Calculated properties

Formula, Space group, System, experiment, Method, Bulk modulus [GPa]
Bi5Cu4S10, C2/m, -, -, r2SCAN, 49
Nb2Cr2C3, R-3m, no spin, -, r2SCAN, 268
Zr4Re2N, Fd-3m, -, -, r2SCAN, 194
CoCuAl3, No. 156, -, -, r2SCAN, 136
Zr9TiIn2, No. 123, -, -, r2SCAN, 99
BiInTa2O8, No. 2, -, -, r²SCAN+rVV10, 155
Nd2Co3Al9, No. 63, -, -, PBEsol, 114
Ge2TeSe, No. 6, -, "Ge2TeSe (alloy, R3m): bulk modulus 43 GPa (synchrotron powder XRD in a diamond anvil cell)", r²SCAN+rVV10, 38
YMoO3, No. 62, -, -, r²SCAN+U, 186
BiAlTeCl4, No. 82, -, -, r2SCAN, 12
In4SbP3, No. 38, -, -, r²SCAN+rVV10, 62
ThNi2B2, No. 139, -, -, r2SCAN, 160